Calculated properties

Compound & Space group & Case & Theory & Result & experiment \\
\hline
sudovikovite (PtSe2) & - & - & optB88-vdW & lowest optical phonon frequency at Γ (imaginary shown as negative) 161.6 1/cm & - \\
Al2LaRh3 & P6/mmm & - & HSE06 hybrid DFT & lowest optical phonon frequency at Γ (imaginary shown as negative) 22.58 1/cm & - \\
Al4Co3Ir & P4/mmm & - & DFT (PBEsol) & lowest optical phonon frequency at Γ (imaginary shown as negative) 103.4 1/cm & - \\
pilsenite (Bi4Te3) & - & under 1.5 GPa & r2SCAN+D3(BJ) & lowest optical phonon frequency at Γ (imaginary shown as negative) 29.45 1/cm & - \\
MgPb2S3 & P-3m1 & - & PET-OMat-S (machine-learned potential) & lowest optical phonon frequency at Γ (imaginary shown as negative) 51.72 1/cm & - \\
Mg2S3TeZn2 & Amm2 & under 3 GPa & PET-OMat-S (machine-learned potential) & lowest optical phonon frequency at Γ (imaginary shown as negative) 40.70 1/cm & - \\
AgSSeY & P3m1 & - & HSEsol & lowest optical phonon frequency at Γ (imaginary shown as negative) 14.97 1/cm & - \\
GeK2SnTe4 & Fmm2 & - & r2SCAN meta-GGA & lowest optical phonon frequency at Γ (imaginary shown as negative) 16.48 1/cm & - \\
Ba2LaO6Ta & R-3 & - & DFT (PBEsol) & lowest optical phonon frequency at Γ (imaginary shown as negative) 31.54 1/cm; mean electronic dielectric constant ε∞ 4.734; orientationally averaged refractive index in the long-wavelength limit 2.176; extraordinary minus ordinary refractive index -0.032 & - \\
AlGa2InSb4 & Amm2 & - & DFT (PBEsol) & lowest optical phonon frequency at Γ (imaginary shown as negative) 31.89 1/cm & - \\
PSi & R3m & - & rVV10 & lowest optical phonon frequency at Γ (imaginary shown as negative) 106.5 1/cm & - \\
CrNb5 & Cmmm & under 15 GPa & r2SCAN meta-GGA & lowest optical phonon frequency at Γ (imaginary shown as negative) 132.2 1/cm & - \\
Si2Ta & Cmcm & - & HSE06 hybrid DFT & lowest optical phonon frequency at Γ (imaginary shown as negative) 71.86 1/cm & - \\
Ru3V2Zn & P4/mmm & - & HSE12 & lowest optical phonon frequency at Γ (imaginary shown as negative) 122.2 1/cm & - \\
AuCu3Pt2 & P4/mmm & - & DFT (PBEsol) & lowest optical phonon frequency at Γ (imaginary shown as negative) 85.95 1/cm & - \\
Cd4HgSe5 & R3m & - & DFT (PBEsol) & lowest optical phonon frequency at Γ (imaginary shown as negative) 19.99 1/cm; average lattice thermal conductivity at 300 K 2.295 W m⁻¹ K⁻¹; lattice thermal conductivity perpendicular to the c axis at 300 K 2.686 W m⁻¹ K⁻¹; directionally averaged lattice thermal conductivity at 300 K without isotope scattering 2.325 W m⁻¹ K⁻¹ & - \\
LaNi2P2 & I4/mmm & on the lattice of ZrNi2P2 & DFT (PBEsol) & lowest optical phonon frequency at Γ (imaginary shown as negative) 188.3 1/cm & - \\
beta-MoB & Cmcm & +1% biaxial strain in the (010) plane, other dimensions held & DFT (PBEsol) & lowest optical phonon frequency at Γ (imaginary shown as negative) 196.4 1/cm & - \\
AlHfSi & P-62m & - & DFT (PBEsol) & lowest optical phonon frequency at Γ (imaginary shown as negative) 93.17 1/cm; phonon resistivity ρph perpendicular to c at T = 300 K 57.38 uOhm cm; e-ph resistivity at 300 K (I ∥ c) 47.28 uOhm cm; electron-phonon interaction constant lambda 0.740; mean free path of electrons at 300 K 3.900 nm & - \\
LiSSb & C2/m & under 3 GPa & PET-OMAD-S (machine-learned potential) & lowest optical phonon frequency at Γ (imaginary shown as negative) 95.76 1/cm & - \\
ScNbRh4 & F-43m & - & vdW-DF-cx & lowest optical phonon frequency at Γ (imaginary shown as negative) -110.9 1/cm & - \\
Sc4Ga3N7 & R3m & - & r2SCAN meta-GGA & lowest optical phonon frequency at Γ (imaginary shown as negative) 74.01 1/cm; mean electronic dielectric constant ε∞ 8.658; orientationally averaged refractive index in the long-wavelength limit 2.942 & - \\
HgI2 & Cmc2_1 & under 1 GPa & r2SCAN+D3(BJ) & lowest optical phonon frequency at Γ (imaginary shown as negative) 12.98 1/cm & - \\
Ag2CdSSiTe3 & Cm & - & rev-vdW-DF2 & lowest optical phonon frequency at Γ (imaginary shown as negative) 20.59 1/cm & - \\
SiTiW & P4/nmm & - & PET-OMat-S (machine-learned potential) & lowest optical phonon frequency at Γ (imaginary shown as negative) 131.0 1/cm & - \\
Ru2Al3 & I4/mmm & +1.12% shear strain between [100] and [001] & HSE06 hybrid DFT & lowest optical phonon frequency at Γ (imaginary shown as negative) 149.1 1/cm & - \\
SnS2 & P42/nmc & - & rev-vdW-DF2 & lowest optical phonon frequency at Γ (imaginary shown as negative) 38.81 1/cm; average lattice thermal conductivity at 300 K 7.693 W m⁻¹ K⁻¹; lattice thermal conductivity perpendicular to the c axis at 300 K 11.16 W m⁻¹ K⁻¹; c-axis component of the lattice thermal conductivity tensor at 300 K 0.750 W m⁻¹ K⁻¹; directionally averaged lattice thermal conductivity at 300 K without isotope scattering 7.902 W m⁻¹ K⁻¹ & SnS2 (P-3m1): thermal conductivity = 3.45 W/(m K) (nanostructure, 16 nm, in the basal plane, 295 K, microfabricated thermoelectric measurement platform) \\
AlAsP4Sb4 & I-4m2 & - & DFT (PBEsol) & lowest optical phonon frequency at Γ (imaginary shown as negative) -45.57 1/cm & - \\
BaBrCl & R-3m & - & SevenNet-0 (machine-learned potential) & lowest optical phonon frequency at Γ (imaginary shown as negative) 38.69 1/cm & - \\
Au2InPd & Fm-3m & - & PET-OMAD-S (machine-learned potential) & lowest optical phonon frequency at Γ (imaginary shown as negative) 92.14 1/cm & - \\
BaCa2PtSr & P4/mmm & - & DFT (PBEsol) & lowest optical phonon frequency at Γ (imaginary shown as negative) 31.05 1/cm; phonon resistivity ρph perpendicular to c at T = 300 K 30.24 uOhm cm; e-ph resistivity at 300 K (I ∥ c) 40.02 uOhm cm; electron-phonon interaction constant lambda 0.200; mean free path of electrons at 300 K 9.047 nm & - \\
CHfNb & R3m & - & PET-OMAD-S (machine-learned potential) & lowest optical phonon frequency at Γ (imaginary shown as negative) 154.8 1/cm & - \\